Within r2SCAN meta-GGA, TmCoSi (space group No. 62) is found to have a shear modulus G of 71 GPa and a Young's modulus E of 176 GPa.
Within r²SCAN+rVV10, Ba3SnP3 (space group No. 14) is found to have a shear modulus G of 23 GPa and a Young's modulus E of 58 GPa.
Within r2SCAN meta-GGA, NdHfSbO6 (space group No. 149) is found to have a shear modulus G of 66 GPa and a Young's modulus E of 173 GPa.
Rb2W(O2)4 (space group No. 14) was studied in r²SCAN+rVV10, where its shear modulus G equals 13 GPa and its Young's modulus E equals 33 GPa.
Hg2CdSe3 (space group No. 9) was studied in r²SCAN+rVV10, where its shear modulus G equals 13 GPa and its Young's modulus E equals 36 GPa.
Within r²SCAN+rVV10, fluorite-type PtAl2 is found to have a shear modulus G of 45 GPa and a Young's modulus E of 123 GPa.
Lu3BiSe2 (space group No. 164) was studied in r²SCAN+rVV10, where its shear modulus G equals 37 GPa and its Young's modulus E equals 96 GPa.
Within GGA-PBEsol, Hf4CoAg (space group No. 216) is found to have a shear modulus G of 35 GPa and a Young's modulus E of 97 GPa.
tetragonal Zn2TiO4 was studied in r2SCAN meta-GGA, where its shear modulus G equals 66 GPa and its Young's modulus E equals 175 GPa.
Within r²SCAN+rVV10, RaInAlSe4 (space group P4/nbm) is found to have a shear modulus G of 14 GPa and a Young's modulus E of 37 GPa.
Nb5Sn (space group P-3m1) was studied in r2SCAN meta-GGA, where its shear modulus G equals 49 GPa and its Young's modulus E equals 135 GPa.
Within r²SCAN+rVV10, In2Te2Se (space group Cc) is found to have a shear modulus G of 13 GPa and a Young's modulus E of 32 GPa.
Within r2SCAN meta-GGA, cubic antiperovskite Ni3ZnN is found to have a shear modulus G of 76 GPa and a Young's modulus E of 204 GPa.
GaSiO3 (space group No. 15) was studied in r²SCAN+rVV10, where its shear modulus G equals 65 GPa and its Young's modulus E equals 168 GPa.
Ti5Si4 (space group No. 92) was studied in r2SCAN meta-GGA, where its shear modulus G equals 102 GPa and its Young's modulus E equals 250 GPa. As measured, it has a Young's modulus of 241 GPa (polycrystal, nanoindentation at 50 mN).
Within r²SCAN+U, Ba2Ti13O22 (space group No. 9) is found to have a shear modulus G of 81 GPa and a Young's modulus E of 207 GPa.
Within r2SCAN meta-GGA, Heusler MgNi2Sb is found to have a shear modulus G of 46 GPa and a Young's modulus E of 123 GPa.
CoIr8 (space group No. 139) was studied in r2SCAN meta-GGA, where its shear modulus G equals 214 GPa and its Young's modulus E equals 533 GPa.
Y2In (space group No. 194) was studied in r2SCAN meta-GGA, where its shear modulus G equals 30 GPa and its Young's modulus E equals 77 GPa.
Within r²SCAN+U, LaFeTeO6 (space group P-31c) is found to have a shear modulus G of 56 GPa and a Young's modulus E of 148 GPa.
Within r²SCAN+rVV10, HfAsSe (space group No. 71) is found to have a shear modulus G of 76 GPa and a Young's modulus E of 186 GPa.
Th2Zr3Si4 (space group P21/c) was studied in r2SCAN meta-GGA, where its shear modulus G equals 76 GPa and its Young's modulus E equals 188 GPa.
Gd3GaO (space group No. 221) was studied in r2SCAN meta-GGA, where its shear modulus G equals 48 GPa and its Young's modulus E equals 121 GPa.
K2Sn2O3 (space group I213) was studied in r2SCAN meta-GGA, where its shear modulus G equals 19 GPa and its Young's modulus E equals 46 GPa.